Within DFT-PBEsol, Ba1 F6 Si1 (space group R-3m) is found to have a V/N of 13.0 Å^3/atom. Experimentally, Ba1 F6 Si1 (R-3m) has a volume of 13.08 Å³/atom (diffraction).
Within DFT-PBEsol, Br3 Cs2 I1 Rb2 (space group Cm) is found to have a heat of formation of -1.81 eV per atom.
Ga4 Hg1 Sb4 Te1 (space group R3m) (+2% uniaxial strain along [11-20]) was studied in DFT-HSE06, where its calculated direct band gap equals 0.381 eV, its E(ε) − E(0) equals 2.931 meV per atom and its uniaxial stress σ (positive in tension) equals 1.548 GPa.
Si1 Zn3 (space group Cmmm) was studied in DFT (LDA), where its density of states within about 0.2 eV of the Fermi energy equals 0.270 states/eV per atom and its average Fermi velocity equals 13.47 10⁵ m/s.
Al1 Ca1 In1 O4 (space group P21/m) was studied in DFT-r2SCAN, where its heat of formation equals -2.72 eV per atom.
Within DFT-r2SCAN, Pb3 Se1 Sn2 Te4 (space group R-3m) (-0.8% biaxial strain in the (11-20) plane) is found to have a calculated direct band gap of 0.546 eV.
Within CHGNet 0.3.0 (machine-learned potential), Mg2Si (space group Fm-3m) (+1.5% shear strain between [001] and [110]) is found to have an E(ε) − E(0) of 0.094 meV per atom and a tangential stress of 0.092 GPa.
Within DFT-PBEsol, Cd1 Pb3 Se6 Sn2 (space group Amm2) is found to have a heat of formation of -0.48 eV per atom.
Al3 As5 Ga1 In1 (space group R3m) was studied in DFT-r2SCAN, where its density equals 4.443 g/cm3, its average nearest-neighbor distance equals 2.470 angstrom, its cell parameter a equals 4.071 angstrom, its c-axis lattice parameter equals 50.01 angstrom and its average As-site bond length (4 nearest neighbors) equals 2.497 angstrom.
Within DFT-r2SCAN, Al2 S3 (space group C2/m) is found to have an average Al-site bond length (6 nearest neighbors) of 2.429 angstrom.
Al1 Ga1 Mg3 O6 (space group R3m) was studied in MACE-MPA-0 (machine-learned potential), where its heat of formation equals -2.59 eV per atom.
Cu1 O6 V2 (space group P-1) was studied in DFT-r2SCAN, where its V/N equals 12.3 Å^3/atom.
Ag2 Li1 Pd1 Zr8 (space group I4/mmm) was studied in DFT-HSE06, where its heat of formation equals -0.18 eV per atom.
Within rSCAN, TaNbAgNi (space group P4mm) is found to have a V/N of 16.0 Å^3/atom.
Within PET-OMAD-S (machine-learned potential), Al3 Hf2 W1 (space group R-3m) is found to have a heat of formation of -0.37 eV per atom.
GdNi2B2C (space group I4/mmm) was studied in PBEsol+SOC, where its density of states within about 0.2 eV of the Fermi energy equals 0.461 states/eV per atom, its maximum spin magnetic moment on a single atom equals 6.717 μ_B and its magnitude of the largest atomic orbital magnetic moment equals 0.030 μ_B.
Within DFT (LDA), Ag1 Cu2 Mo1 (space group Pmm2) is found to have a density of states within about 0.2 eV of the Fermi energy of 0.719 states/eV per atom and an average Fermi velocity of 2.994 10⁵ m/s.
Rh3Zn2In (space group P4/mmm) was studied in DFT-PBEsol, where its lowest ω_opt(Γ) (< 0 if imaginary) equals 101.8 cm^-1, its phonon contribution to the basal-plane electrical resistivity at 300 K equals 3.986 μΩ·cm, its 300 K lattice-scattering resistivity along c equals 5.232 μΩ·cm, its EPC constant λ equals 0.118 and its 300 K electron mean free path equals 26.48 nm.
Within DFT-r2SCAN, B2 C2 Y1 (space group I4/mcm) is found to have a bulk elastic modulus of 183 GPa. Experimentally, B2 C2 Y1 (P4/mbm) has a bulk modulus of 116 GPa (polycrystal).
Within DFT (LDA), Au1 Nb2 (space group P4/nmm) is found to have a density of states within about 0.2 eV of the Fermi energy of 0.835 states/eV per atom.
Cu7 Si1 (space group Fm-3m) was studied in vdW-DF-cx, where its lowest ω_opt(Γ) (< 0 if imaginary) equals 89.84 cm^-1.
Within SCAN+rVV10, Al3 As2 B1 P2 (space group Pmm2) is found to have a V/N of 19.1 Å^3/atom.
H4 Lu1 Y1 (space group P4/mmm) (1 + 1 superlattice) was studied in MACE-MPA-0 (machine-learned potential), where its modulus of rigidity (Hill average) equals 63.80 GPa, its VRH Young's modulus equals 156.6 GPa, its ν (Hill average) equals 0.227, its longitudinal sound velocity v_l (polycrystalline) equals 5.216 km/s, its isotropic aggregate V_S equals 3.099 km/s and its θ_D from elastic constants equals 457.2 K.
Within WC, Ru1 S2 (space group Pnnm) is found to have a V/N of 15.1 Å^3/atom. Experiment gives Ru1 S2 (Pa-3) a volume of 14.72 Å³/atom (diffraction).
post-perovskite CaSnO3 (-1% uniaxial strain along [100]) was studied in DFT-r2SCAN, where its V/N equals 12.1 Å^3/atom. As measured, unstrained CaSnO3 (Pm-3m) has a volume of 10.97 Å³/atom (diffraction).
titanite-type CaGe2O5 (space group C2/c) was studied in DFT-r2SCAN (remark: without LO-TO splitting), where its highest optical phonon frequency at Γ equals 876 cm^-1.
Li3N (space group Pm-3m) was studied in DFT-HSE06, where its lowest ω_opt(Γ) (< 0 if imaginary) equals 268.3 cm^-1.
Within HSE03, Cu3 Pd3 V2 (space group C222) (remark: not the ground state) is found to have a calculated bandgap energy of 0.00 eV.
C8 Ge3 Mo2 Ti3 (space group P3m1) (on the lattice of Ti3Mo2Si3C8) was studied in DFT-r2SCAN, where its average nearest-neighbor distance equals 1.967 angstrom and its average Ge-site bond length (4 nearest neighbors) equals 1.956 angstrom.
Within BEEF-vdW, MnAlGe (space group I4mm) (on the lattice of MnAlSi) (remark: without LO-TO splitting) is found to have a highest optical phonon frequency at Γ of 430 cm^-1.
Ba2 Lu1 O6 P1 (space group Fm-3m) (+1.6% biaxial strain in the (001) plane, other dimensions held) was studied in DFT-HSE06, where its lowest ω_opt(Γ) (< 0 if imaginary) equals 129.1 cm^-1.
Within DFT-HSE06, Fe2Pd (space group Fd-3m) is found to have a density of states within about 0.2 eV of the Fermi energy of 0.373 states/eV per atom, a spin polarisation near the Fermi level of -44.67 % and a maximum spin magnetic moment on a single atom of 3.139 μ_B.